Calculated properties

| compound | symmetry | case | measured | functional | mean atomic volume [A^3/atom] |
|---|---|---|---|---|---|
| Mo4WAl | C2/m | biaxial ε∥ = -2%, (001) plane | - | DFT (PBEsol) | 14.9 |
| MgY2 | I4/mmm | - | - | r2SCAN+rVV10 | 29.4 |
| Co3AgCu3 | Imm2 | - | - | EAM (force field) | 12.5 |
| InBi | P4/nmm | - | volume = 29.88 Å³/atom (diffraction) | DFT (PBEsol) | 29.3 |